Relaxed structures from a DFT study of Er on W's site in WO3 (P21/c)

They can include metastable forms and reference structures, such as a clean host or a free molecule. Learned potentials proposed many of the starting structures, and made any amorphous part.

A periodic cell (1 Er, 48 O and 15 W atoms, charge -1), relaxed in HSE06 with forces of up to 0.16 eV/Å left:
64
Lattice="0 -10.3897 0 10.5708 0 0.0118 5.0934 -5.1948 7.7434" pbc="T T T"
O 3.699 -6.829 0.124
O 2.697 -10.632 1.41
O 7.725 -5.243 1.541
O 5.3 -10.268 1.643
O 5.022 -4.993 1.618
O 10.295 -4.779 1.65
W 1.282 -3.883 1.647
W 6.625 -9.077 1.657
O 8.053 -10.406 1.909
Er 1.245 -9.114 1.88
O 5.487 -7.59 1.93
O 2.381 -5.373 1.863
W 6.452 -3.999 1.988
O 8.111 -2.74 2.014
O 5.529 -2.384 2.025
O 10.85 -2.164 1.975
W 3.912 -11.723 2.083
O 8.081 -7.831 2.138
O 10.738 -7.235 2.129
W 3.883 -6.574 2.203
W 9.193 -6.401 2.163
O 2.843 -2.812 2.162
W 9.198 -11.797 2.361
O 2.946 -8.013 2.494
O 10.24 -9.928 3.098
O 3.88 -11.311 3.784
O 6.482 -9.308 3.782
O 6.528 -4.205 3.754
O 11.632 -4.046 3.805
O 11.438 -9.932 3.947
O 4.079 -6.166 3.882
O 9.07 -6.02 3.87
O 9.15 -11.934 4.092
O 4.834 -13.178 5.349
O 10.188 -7.991 5.398
O 12.873 -12.823 5.519
W 6.594 -9.111 5.508
O 12.89 -7.675 5.499
O 7.604 -7.621 5.517
W 11.858 -3.916 5.531
O 7.526 -12.862 5.673
O 4.937 -8.072 5.693
W 6.298 -14.146 5.801
O 13.229 -5.1 5.789
O 10.244 -13.277 5.94
O 5.306 -10.578 5.933
O 7.918 -10.311 5.855
O 13.141 -10.252 5.868
W 11.637 -8.95 5.854
O 5.35 -5.466 5.897
W 14.371 -11.571 5.956
W 14.499 -6.57 6.019
W 9.089 -6.369 5.989
O 10.623 -5.405 5.964
O 7.902 -5.036 6.071
W 9.174 -11.812 6.163
O 10.476 -10.617 6.246
O 6.031 -14.002 7.521
O 11.635 -8.748 7.598
O 9.162 -6.891 7.647
O 11.957 -14.126 7.682
O 14.342 -11.915 7.661
O 6.559 -8.868 7.668
O 14.374 -6.594 7.749

A periodic cell (1 Er, 48 O and 15 W atoms, charge -3), relaxed in HSE06 with forces of up to 0.13 eV/Å left:
64
Lattice="0 -10.3897 0 10.5708 0 0.0118 5.0934 -5.1948 7.7434" pbc="T T T"
O 3.907 -6.819 0.025
O 9.305 -6.831 0.017
O 2.501 -10.821 1.513
O 10.025 -10.259 1.571
W 6.525 -9.224 1.685
Er 1.23 -9.101 1.676
O 2.413 -5.426 1.748
O 7.72 -5.315 1.651
O 5.049 -4.951 1.657
O 10.296 -4.935 1.726
W 1.267 -4.022 1.682
W 6.532 -3.878 1.733
O 7.602 -10.632 1.811
O 5 -10.158 1.755
O 5.554 -7.526 2.115
O 5.463 -2.349 2.142
W 3.815 -11.78 2.209
W 9.3 -11.749 2.227
O 8.058 -8 2.151
W 4.016 -6.557 2.239
W 9.116 -6.538 2.242
O 2.829 -2.92 2.241
O 8.077 -2.761 2.183
O 10.805 -2.402 2.161
O 2.989 -7.966 2.325
O 10.683 -7.338 2.284
O 6.486 -9.353 3.847
O 6.503 -4.203 3.807
O 9.303 -11.361 3.942
O 3.766 -11.331 3.91
O 9.005 -6.153 3.947
O 4 -6.12 3.938
O 11.765 -4.205 3.864
O 11.767 -9.538 3.978
O 4.88 -13.14 5.397
O 7.685 -12.78 5.379
O 10.219 -7.986 5.541
O 12.923 -7.639 5.531
W 6.45 -14.097 5.587
O 10.237 -13.197 5.638
O 12.887 -12.833 5.608
W 6.459 -9.022 5.558
W 11.736 -8.995 5.62
O 4.948 -8.003 5.599
O 7.614 -7.649 5.614
W 11.748 -3.837 5.571
O 5.33 -10.581 6.014
O 7.924 -10.257 5.997
O 10.617 -5.395 6.01
O 7.936 -5.061 6.049
O 13.209 -5.063 6.021
W 9.134 -11.624 6.069
W 14.413 -11.618 6.064
O 13.216 -10.257 6.118
W 9.115 -6.407 6.068
W 14.438 -6.417 6.071
O 5.315 -5.374 6.064
O 10.594 -10.571 6.16
O 6.429 -13.784 7.371
O 11.704 -14.078 7.7
O 6.444 -8.852 7.707
O 11.703 -8.725 7.726
O 9.15 -6.868 7.747
O 14.315 -6.873 7.747

A periodic cell (1 Er, 48 O and 15 W atoms, charge -2, net moment 1 μB), relaxed in HSE06 with forces of up to 0.22 eV/Å left:
64
Lattice="0 -10.3897 0 10.5708 0 0.0118 5.0934 -5.1948 7.7434" pbc="T T T"
O 3.915 -6.809 0.022
O 6.611 -3.537 0.022
O 4.004 -1.599 0.03
O 9.382 -6.859 0.058
O 2.38 -10.795 1.589
O 9.992 -10.235 1.599
O 10.288 -4.934 1.633
W 6.485 -9.26 1.677
Er 1.174 -9.044 1.709
O 7.676 -5.341 1.706
O 5.046 -4.93 1.677
W 1.254 -4.033 1.653
O 7.562 -10.665 1.819
O 4.931 -10.146 1.758
O 2.421 -5.414 1.754
W 6.44 -3.75 1.783
O 8.073 -8.027 2.074
O 5.568 -7.533 2.102
W 8.989 -6.5 2.074
O 10.804 -2.406 2.132
W 9.299 -11.755 2.216
W 3.721 -11.724 2.222
W 4.027 -6.562 2.231
O 2.834 -2.899 2.226
O 8.075 -2.789 2.18
O 5.439 -2.281 2.154
O 2.986 -7.963 2.284
O 10.711 -7.228 2.47
O 6.49 -9.347 3.829
O 6.487 -4.184 3.788
O 11.763 -4.186 3.846
O 9.309 -11.393 3.935
O 3.729 -11.331 3.943
O 4.008 -6.156 3.935
O 9.133 -6.245 3.852
O 11.775 -9.519 3.998
O 4.892 -13.147 5.418
O 7.681 -12.786 5.386
W 6.494 -9.018 5.544
W 6.469 -14.11 5.589
O 10.241 -13.217 5.643
O 12.901 -12.848 5.647
O 4.971 -8.014 5.611
O 10.225 -8.013 5.611
O 12.937 -7.664 5.564
O 7.644 -7.646 5.573
W 11.762 -3.851 5.559
W 11.755 -9.014 5.65
O 7.976 -5.078 5.925
O 5.336 -10.592 5.997
O 7.938 -10.265 5.971
O 10.641 -5.425 5.993
O 13.223 -5.077 5.994
W 9.155 -11.637 6.065
W 14.438 -11.628 6.061
W 9.144 -6.43 6.072
W 14.46 -6.426 6.069
O 5.337 -5.385 6.051
O 10.618 -10.594 6.163
O 13.232 -10.284 6.165
O 6.459 -13.839 7.378
O 11.678 -14.129 7.696
O 6.486 -8.851 7.684
O 14.327 -6.856 7.751

A periodic cell (1 Er, 48 O and 15 W atoms, charge +1), relaxed in DD-RSH-CAM with forces of up to 0.23 eV/Å left:
64
Lattice="0 -10.3897 0 10.5708 0 0.0118 5.0934 -5.1948 7.7434" pbc="T T T"
O 9.361 -6.695 0.031
O 4.015 -6.73 0.083
O 1.269 -6.613 1.171
O 2.501 -10.883 1.499
W 6.511 -3.798 1.586
O 10.069 -10.247 1.716
W 6.471 -9.253 1.683
O 7.62 -5.42 1.675
O 5.056 -4.943 1.671
W 11.629 -3.851 1.696
O 4.998 -10.186 1.825
Er 1.346 -9.154 1.817
O 2.122 -5.709 1.809
O 10.178 -4.849 1.804
O 7.566 -10.7 1.854
O 8.203 -8.058 1.991
O 8.077 -2.869 2.011
O 5.49 -2.363 2.024
O 10.766 -2.327 2.046
O 5.695 -7.53 2.123
O 10.952 -7.138 2.11
W 8.978 -6.474 2.124
O 2.842 -3.055 2.057
W 3.775 -1.507 2.15
W 9.143 -11.658 2.205
O 3.155 -8.02 2.232
W 4.166 -6.6 2.222
O 6.51 -4.163 3.726
O 6.549 -9.299 3.827
O 9.011 -6.3 3.846
O 11.77 -4.081 3.819
O 3.743 -11.603 3.857
O 9.139 -11.568 3.927
O 11.777 -9.522 3.905
O 4.087 -6.165 3.902
W 6.46 -3.896 5.407
W 6.521 -9.104 5.539
O 10.324 -7.925 5.512
O 13.03 -7.752 5.514
W 11.792 -3.9 5.54
W 11.763 -8.996 5.555
O 5.059 -13.192 5.67
O 10.318 -13.147 5.692
O 12.994 -12.97 5.706
O 5.064 -7.926 5.652
O 7.726 -7.791 5.681
O 7.672 -13.047 5.786
O 5.221 -10.545 5.842
O 7.817 -10.438 5.948
O 10.506 -5.336 5.878
O 13.14 -5.199 5.889
O 10.501 -10.514 6.039
O 13.135 -10.37 6.031
W 9.111 -6.455 6.035
W 9.188 -11.684 6.111
W 14.385 -11.637 6.055
W 14.486 -6.472 6.06
O 7.796 -5.189 6.05
O 5.291 -5.274 6.151
O 11.695 -8.799 7.614
O 11.668 -14.222 7.714
O 6.363 -8.982 7.713
O 9.217 -6.813 7.71
O 14.293 -6.778 7.733

A periodic cell (1 Er, 48 O and 15 W atoms, net moment 1 μB), relaxed in DD-RSH-CAM with forces of up to 0.24 eV/Å left:
64
Lattice="0 -10.3897 0 10.5708 0 0.0118 5.0934 -5.1948 7.7434" pbc="T T T"
O 4.137 -1.589 0.022
O 9.19 -1.517 0.025
O 3.765 -6.808 0.06
O 9.41 -6.7 0.091
O 10.396 -9.393 0.299
O 2.805 -10.584 1.59
O 5.015 -5.097 1.586
W 6.617 -9.061 1.722
O 7.719 -5.277 1.668
W 6.416 -4.039 1.668
W 1.299 -3.878 1.712
O 5.404 -10.37 1.868
O 8.164 -10.371 1.854
O 2.405 -5.333 1.872
O 10.327 -4.838 1.874
O 5.407 -7.675 1.981
O 10.779 -2.121 1.954
Er 11.753 -9.309 2.096
O 8.031 -7.816 2.134
O 2.776 -2.764 2.146
W 3.959 -11.733 2.239
O 2.794 -7.964 2.237
W 3.837 -6.6 2.185
O 7.998 -2.835 2.227
O 5.448 -2.524 2.173
W 9.075 -1.503 2.25
W 9.228 -6.437 2.287
O 10.662 -7.417 2.352
O 6.459 -4.281 3.76
O 3.837 -11.414 3.936
O 6.562 -9.231 3.854
O 3.972 -6.303 3.877
O 11.735 -3.956 3.866
O 9.249 -11.572 3.953
O 9.008 -6.114 3.976
O 11.632 -9.739 4.158
W 6.397 -3.851 5.446
O 4.977 -13.163 5.52
O 7.635 -12.976 5.596
W 6.519 -9.043 5.566
O 10.271 -7.911 5.573
O 12.954 -7.755 5.554
W 11.804 -3.834 5.589
O 12.985 -12.892 5.732
W 11.676 -8.992 5.732
O 4.987 -7.997 5.697
O 7.68 -7.695 5.715
O 10.303 -13.134 5.797
O 7.843 -10.366 5.912
O 5.254 -5.407 5.899
O 13.138 -5.175 5.858
O 5.29 -10.537 5.955
O 10.531 -5.292 5.967
W 9.129 -11.681 6.128
W 14.413 -11.577 6.14
W 14.425 -6.499 6.053
W 9.094 -6.358 6.11
O 7.805 -5.104 6.139
O 13.171 -10.316 6.17
O 10.456 -10.523 6.275
O 6.055 -14.146 7.615
O 11.815 -14.166 7.747
O 6.453 -8.917 7.742
O 11.669 -8.756 7.714

A periodic cell (1 Er, 48 O and 15 W atoms, charge -1), relaxed in DD-RSH-CAM with forces of up to 0.14 eV/Å left:
64
Lattice="0 -10.3897 0 10.5708 0 0.0118 5.0934 -5.1948 7.7434" pbc="T T T"
O 3.722 -6.77 0.108
O 2.751 -10.581 1.453
O 7.764 -5.201 1.569
O 5.071 -5.032 1.648
O 5.351 -10.311 1.709
W 6.629 -9.089 1.665
O 10.323 -4.791 1.719
W 1.286 -3.885 1.659
O 8.093 -10.376 1.944
Er 11.774 -9.14 1.89
O 5.45 -7.643 1.896
O 2.413 -5.329 1.888
W 6.456 -3.995 1.994
O 8.082 -2.697 1.978
O 5.492 -2.425 1.985
O 10.814 -2.162 1.959
W 3.916 -11.717 2.09
O 8.046 -7.799 2.083
O 10.695 -7.263 2.087
O 2.811 -2.767 2.117
W 3.885 -6.583 2.18
W 9.181 -6.402 2.16
W 9.186 -11.802 2.374
O 2.883 -7.966 2.399
O 10.246 -9.94 3.163
O 6.537 -4.152 3.746
O 3.875 -11.363 3.786
O 6.494 -9.251 3.797
O 11.649 -3.982 3.822
O 4.077 -6.247 3.858
O 9.06 -6.085 3.864
O 11.442 -9.902 3.963
O 9.126 -11.977 4.086
O 4.887 -13.132 5.386
O 10.236 -7.949 5.431
W 6.6 -9.118 5.515
O 12.924 -7.72 5.525
W 11.868 -3.922 5.536
O 12.921 -12.87 5.588
O 7.649 -7.673 5.579
O 7.568 -12.91 5.716
O 4.979 -8.033 5.728
O 13.18 -5.148 5.746
W 6.306 -14.152 5.805
O 7.871 -10.354 5.831
O 5.289 -5.416 5.832
O 5.268 -10.536 5.899
O 13.114 -10.291 5.851
W 11.644 -8.959 5.86
O 10.573 -5.352 5.924
O 10.289 -13.226 5.963
W 14.371 -11.562 5.962
W 14.499 -6.574 6.007
W 9.086 -6.367 5.985
O 7.859 -5.085 6.022
W 9.179 -11.811 6.152
O 10.427 -10.576 6.198
O 6.049 -14.063 7.511
O 11.639 -8.798 7.593
O 9.175 -6.824 7.645
O 11.941 -14.2 7.697
O 14.358 -11.859 7.659
O 6.535 -8.912 7.689
O 14.373 -6.553 7.717

A periodic cell (1 Er, 48 O and 15 W atoms, charge -3), relaxed in DD-RSH-CAM with forces of up to 0.15 eV/Å left:
64
Lattice="0 -10.3897 0 10.5708 0 0.0118 5.0934 -5.1948 7.7434" pbc="T T T"
O 3.905 -6.764 0.014
O 2.543 -10.775 1.544
O 10.038 -10.274 1.611
W 6.526 -9.227 1.694
Er 1.227 -9.093 1.676
O 7.746 -5.283 1.686
O 5.073 -4.969 1.684
W 1.267 -4.025 1.69
W 6.532 -3.874 1.735
O 5.029 -10.18 1.803
O 2.433 -5.396 1.803
O 10.322 -4.949 1.775
O 7.621 -10.598 1.881
O 8.035 -7.968 2.105
O 5.531 -7.547 2.078
O 8.049 -2.729 2.138
O 5.442 -2.369 2.106
O 10.782 -2.416 2.12
W 3.818 -11.777 2.204
W 9.297 -11.753 2.224
O 10.648 -7.355 2.249
W 4.022 -6.553 2.23
W 9.105 -6.534 2.238
O 2.803 -2.884 2.198
O 2.972 -7.928 2.263
O 6.5 -4.164 3.807
O 3.757 -11.382 3.903
O 9.314 -11.421 3.935
O 6.479 -9.286 3.86
O 4.013 -6.183 3.931
O 8.995 -6.213 3.944
O 11.759 -4.137 3.876
O 11.752 -9.488 3.98
O 4.926 -13.101 5.423
O 7.729 -12.829 5.399
W 6.458 -14.1 5.587
W 6.463 -9.024 5.568
W 11.737 -8.999 5.623
O 10.265 -7.948 5.574
O 12.963 -7.692 5.561
W 11.751 -3.841 5.582
O 10.284 -13.159 5.691
O 12.932 -12.888 5.662
O 4.993 -7.967 5.651
O 7.656 -7.701 5.667
O 5.285 -10.543 5.975
O 7.881 -10.308 5.951
O 10.57 -5.357 5.966
O 5.264 -5.333 6.034
O 7.893 -5.109 6.007
O 13.163 -5.119 5.969
W 9.131 -11.627 6.066
W 14.409 -11.618 6.061
O 10.548 -10.534 6.12
O 13.173 -10.306 6.076
W 9.108 -6.406 6.062
W 14.437 -6.419 6.066
O 6.45 -13.835 7.364
O 11.706 -14.153 7.713
O 6.442 -8.915 7.721
O 11.702 -8.776 7.733
O 9.157 -6.809 7.738
O 14.312 -6.817 7.738
O 14.412 -11.973 7.751

A periodic cell (1 Er, 48 O and 15 W atoms, charge -2, net moment 1 μB), relaxed in DD-RSH-CAM with forces of up to 0.13 eV/Å left:
64
Lattice="0 -10.3897 0 10.5708 0 0.0118 5.0934 -5.1948 7.7434" pbc="T T T"
O 9.357 -6.758 0.033
O 3.943 -6.736 0.017
O 6.57 -3.559 0.008
O 4.07 -1.552 0.023
O 2.453 -10.776 1.524
Er 1.21 -9.066 1.634
O 10.048 -10.287 1.659
W 6.539 -9.274 1.702
O 7.686 -5.323 1.669
O 5.076 -4.95 1.71
W 1.304 -4.078 1.7
O 5.003 -10.159 1.817
O 2.481 -5.411 1.834
O 10.36 -5.073 1.803
W 6.439 -3.749 1.754
O 7.613 -10.652 1.904
O 8.136 -8.011 2.076
O 5.613 -7.545 2.056
O 8.06 -2.787 2.12
O 10.772 -2.485 2.075
O 5.43 -2.302 2.125
W 9.318 -11.794 2.213
W 3.743 -11.727 2.191
O 3.018 -7.957 2.182
W 4.084 -6.593 2.22
W 8.945 -6.434 2.212
O 2.812 -2.884 2.155
O 10.733 -7.259 2.425
O 6.505 -9.256 3.848
O 6.494 -4.139 3.783
O 9.335 -11.499 3.927
O 3.682 -11.362 3.887
O 4.048 -6.265 3.926
O 8.893 -6.207 3.923
O 11.78 -4.11 3.865
O 11.734 -9.411 3.954
O 4.919 -13.07 5.385
O 7.735 -12.844 5.407
W 6.447 -14.08 5.573
W 6.487 -9.048 5.565
W 11.73 -8.981 5.613
O 10.26 -7.922 5.597
O 12.979 -7.707 5.59
W 11.774 -3.863 5.581
O 10.301 -13.167 5.718
O 12.942 -12.903 5.703
O 5.023 -7.97 5.686
O 7.667 -7.715 5.716
O 5.266 -10.535 5.937
O 7.88 -10.337 5.914
O 10.54 -5.348 5.917
O 13.154 -5.15 5.929
O 5.252 -5.312 6.014
O 7.864 -5.103 6.016
W 9.163 -11.642 6.059
W 14.398 -11.614 6.074
O 10.548 -10.52 6.09
O 13.148 -10.316 6.083
W 9.086 -6.393 6.079
W 14.459 -6.434 6.065
O 6.388 -13.785 7.345
O 11.727 -14.218 7.722
O 6.454 -9.002 7.731
O 14.321 -6.792 7.746

A periodic cell (48 O and 16 W atoms), relaxed in DD-RSH-CAM with forces of up to 0.30 eV/Å left:
64
Lattice="0 -10.3897 0 10.5708 0 0.0118 5.0934 -5.1948 7.7434" pbc="T T T"
O 3.974 -6.69 0.032
O 9.247 -6.665 0.045
O 3.968 -1.474 0.034
O 9.253 -1.499 0.034
W 6.578 -9.203 1.663
W 1.152 -9.067 1.677
O 5.128 -5.072 1.744
W 1.292 -4.011 1.659
W 6.433 -3.868 1.666
O 7.832 -10.474 1.81
O 2.516 -10.438 1.821
O 5.145 -10.269 1.768
O 10.411 -10.261 1.756
O 2.546 -5.285 1.809
O 7.795 -5.229 1.814
O 10.428 -5.071 1.774
O 2.719 -7.896 2.104
O 7.993 -7.88 2.098
O 5.414 -7.661 2.057
O 10.662 -7.62 2.067
O 2.711 -2.693 2.09
O 8.001 -2.699 2.101
O 10.701 -2.46 2.06
O 5.378 -2.428 2.059
W 9.234 -11.814 2.2
W 3.807 -11.675 2.189
W 3.95 -6.619 2.195
W 9.089 -6.48 2.191
O 6.492 -9.284 3.834
O 11.751 -9.281 3.837
O 6.464 -4.076 3.835
O 11.777 -4.086 3.837
O 3.876 -11.473 3.904
O 9.224 -11.524 3.905
O 3.946 -6.326 3.899
O 9.155 -6.271 3.901
W 6.49 -9.023 5.539
W 11.735 -8.99 5.54
W 6.45 -3.795 5.541
W 11.775 -3.829 5.544
O 7.688 -12.905 5.645
O 7.69 -7.706 5.642
O 12.973 -7.709 5.636
O 4.993 -13.121 5.66
O 10.298 -13.141 5.683
O 12.975 -12.902 5.652
O 5.013 -7.947 5.679
O 10.277 -7.926 5.652
O 7.869 -10.339 5.912
O 13.154 -5.144 5.917
O 5.259 -10.518 5.963
O 10.547 -10.514 5.984
O 13.138 -10.314 5.956
O 5.263 -5.318 5.984
O 10.544 -5.323 5.966
O 7.851 -5.12 5.954
W 9.151 -11.629 6.071
W 14.402 -11.59 6.085
W 9.115 -6.395 6.074
W 14.439 -6.432 6.074
O 6.393 -14.066 7.713
O 11.732 -14.13 7.702
O 6.452 -8.939 7.698
O 11.673 -8.861 7.699

A periodic cell (1 Er, 48 O and 15 W atoms, charge +1, net moment 2 μB), relaxed in HSE06 with forces of up to 0.14 eV/Å left:
64
Lattice="0 -10.3897 0 10.5708 0 0.0118 5.0934 -5.1948 7.7434" pbc="T T T"
O 4.161 -1.651 0.045
O 9.169 -1.581 0.035
O 3.746 -6.847 0.074
O 9.424 -6.774 0.121
O 10.353 -9.372 0.315
O 2.745 -10.574 1.49
O 7.677 -5.385 1.594
O 4.967 -5.044 1.58
W 6.607 -9.021 1.718
W 6.452 -4.096 1.676
W 1.247 -3.85 1.695
O 8.048 -10.442 1.809
O 5.272 -10.286 1.776
O 2.374 -5.301 1.843
O 10.275 -4.798 1.803
O 5.448 -7.604 2.009
O 10.79 -2.072 1.972
Er 11.664 -9.255 2.145
O 2.773 -2.637 2.128
O 8.1 -7.89 2.199
W 3.81 -6.599 2.176
W 9.048 -1.519 2.249
W 4.095 -11.776 2.265
O 2.841 -8.048 2.253
W 9.241 -6.444 2.297
O 8.056 -2.936 2.279
O 5.525 -2.49 2.293
O 10.751 -7.33 2.421
O 6.544 -9.31 3.822
O 6.474 -4.361 3.762
O 11.738 -3.975 3.829
O 3.897 -11.35 3.933
O 3.939 -6.255 3.871
O 9.226 -11.525 3.952
O 9.001 -6.044 3.973
O 11.67 -9.814 4.176
W 6.399 -3.872 5.45
O 4.941 -13.211 5.497
W 6.512 -9.044 5.545
O 12.92 -7.727 5.524
O 7.601 -12.952 5.566
O 4.943 -8.041 5.642
O 10.239 -7.96 5.551
W 11.806 -3.825 5.567
O 12.959 -12.841 5.678
W 11.683 -9.008 5.742
O 7.647 -7.654 5.651
O 10.267 -13.167 5.76
O 7.885 -10.321 5.942
O 5.302 -5.463 5.94
O 13.175 -5.131 5.886
O 5.344 -10.581 6.009
O 10.58 -5.329 5.995
W 9.13 -11.682 6.131
W 14.422 -6.508 6.058
W 9.108 -6.37 6.127
W 14.431 -11.589 6.168
O 13.219 -10.282 6.238
O 7.849 -5.076 6.194
O 10.502 -10.565 6.328
O 6.04 -14.128 7.643
O 11.829 -14.079 7.738
O 6.445 -8.842 7.72
O 11.673 -8.699 7.75

A periodic cell (1 Er, 48 O and 15 W atoms, charge -3), relaxed in r2SCAN with forces of up to 0.30 eV/Å left:
64
Lattice="0 -10.3897 0 10.5708 0 0.0118 5.0934 -5.1948 7.7434" pbc="T T T"
O 3.914 -6.873 0.025
O 9.292 -6.887 0.015
O 4.043 -1.72 0.009
O 2.447 -10.835 1.506
O 10.034 -10.235 1.547
O 7.688 -5.358 1.617
O 5.022 -4.931 1.641
O 4.968 -10.125 1.72
W 6.529 -9.224 1.68
Er 1.228 -9.086 1.692
O 2.386 -5.458 1.705
O 10.268 -4.908 1.697
W 1.265 -4.02 1.676
W 6.527 -3.872 1.746
O 7.579 -10.673 1.76
O 5.582 -7.5 2.146
W 3.807 -11.766 2.201
W 9.307 -11.744 2.22
O 8.098 -8.046 2.189
W 4.016 -6.56 2.232
W 9.113 -6.536 2.235
O 8.116 -2.801 2.217
O 10.839 -2.371 2.192
O 5.486 -2.325 2.175
O 3.003 -8.001 2.347
O 10.713 -7.322 2.293
O 2.856 -2.937 2.266
O 6.496 -9.414 3.837
O 6.509 -4.236 3.816
O 3.752 -11.281 3.907
O 9.299 -11.306 3.941
O 3.98 -6.084 3.936
O 8.997 -6.108 3.944
O 11.777 -4.262 3.853
O 11.784 -9.563 3.97
O 4.851 -13.169 5.376
O 7.651 -12.745 5.358
O 10.188 -8.013 5.51
O 12.893 -7.601 5.502
W 6.446 -14.093 5.601
O 10.206 -13.229 5.595
O 12.851 -12.795 5.564
W 6.461 -9.032 5.555
W 11.735 -8.992 5.624
O 4.917 -8.033 5.555
O 7.577 -7.609 5.57
W 11.751 -3.847 5.567
O 5.359 -10.612 6.04
O 7.957 -10.222 6.037
O 10.646 -5.426 6.038
W 9.147 -11.631 6.069
W 14.406 -11.622 6.064
W 9.11 -6.411 6.071
W 14.45 -6.426 6.074
O 5.351 -5.4 6.1
O 7.963 -5.023 6.098
O 13.243 -5.029 6.059
O 10.629 -10.595 6.187
O 13.245 -10.217 6.153
O 6.409 -13.748 7.402
O 11.709 -14.025 7.694
O 6.445 -8.8 7.699
O 11.704 -8.682 7.732
O 14.328 -6.921 7.752

A periodic cell (1 Er, 48 O and 15 W atoms, charge +1, net moment 2 μB), relaxed in DD-RSH-CAM with forces of up to 0.14 eV/Å left:
64
Lattice="0 -10.3897 0 10.5708 0 0.0118 5.0934 -5.1948 7.7434" pbc="T T T"
O 6.725 -8.959 0.014
O 1.338 -3.709 0.003
O 4.173 -1.595 0.041
O 9.173 -1.52 0.025
O 3.755 -6.791 0.069
O 9.44 -6.723 0.113
O 10.366 -9.379 0.289
O 2.809 -10.508 1.495
O 7.713 -5.346 1.624
O 5.012 -5.086 1.61
W 6.607 -9.035 1.726
W 6.459 -4.1 1.675
W 1.255 -3.861 1.711
O 5.323 -10.328 1.843
O 8.098 -10.408 1.857
O 2.412 -5.263 1.889
O 10.304 -4.816 1.865
O 5.419 -7.649 1.979
O 10.761 -2.09 1.955
Er 11.665 -9.248 2.119
O 8.066 -7.858 2.148
O 2.746 -2.596 2.078
O 2.804 -7.997 2.195
W 3.821 -6.602 2.175
O 8.011 -2.886 2.225
W 4.092 -11.792 2.258
W 9.229 -6.447 2.3
O 5.482 -2.531 2.258
W 9.046 -1.516 2.253
O 10.708 -7.358 2.395
O 6.547 -9.24 3.842
O 6.489 -4.313 3.763
O 11.746 -3.913 3.85
O 3.881 -11.408 3.919
O 3.946 -6.319 3.864
O 9.221 -11.587 3.954
O 8.987 -6.105 3.973
O 11.652 -9.755 4.163
W 6.405 -3.868 5.449
O 4.991 -13.168 5.512
O 7.643 -13.001 5.608
W 6.516 -9.044 5.558
O 10.286 -7.918 5.581
O 12.961 -7.776 5.567
W 11.808 -3.827 5.577
O 13.003 -12.903 5.74
W 11.684 -9.009 5.74
O 4.99 -7.995 5.693
O 7.693 -7.711 5.718
O 10.312 -13.128 5.807
O 13.123 -5.182 5.847
O 7.834 -10.376 5.907
O 5.245 -5.412 5.896
O 5.291 -10.538 5.969
O 10.528 -5.288 5.957
W 9.123 -11.682 6.129
W 14.416 -6.502 6.057
W 9.105 -6.367 6.124
W 14.428 -11.59 6.166
O 13.173 -10.339 6.2
O 7.805 -5.129 6.157
O 10.451 -10.526 6.278
O 6.042 -14.161 7.624
O 11.663 -8.756 7.748
